Computed values

Calculations on rhombohedral elemental antimony [R-3m] with MACE-MPA-0 (machine-learned potential) (remark: doubtful: it relaxed to a cell whose proportions differ from the given one's by over 8%) yield an average volume per atom of 32.4 Å^3/atom. Experiment gives it a volume of 30.21 Å³/atom (299 K, diffraction). With r²SCAN, we obtain for orthorhombic Y3GeN3O2 [Fmm2] a density ρ of 6.056 g cm⁻³, an average distance from each atom to its closest neighbor of 2.053 angstrom, an a-axis length of 9.123 angstrom, a cell length b of 11.08 angstrom, a cell parameter along the c axis of 8.967 angstrom and an average distance from the Y site to its first coordination shell of 2.560 angstrom.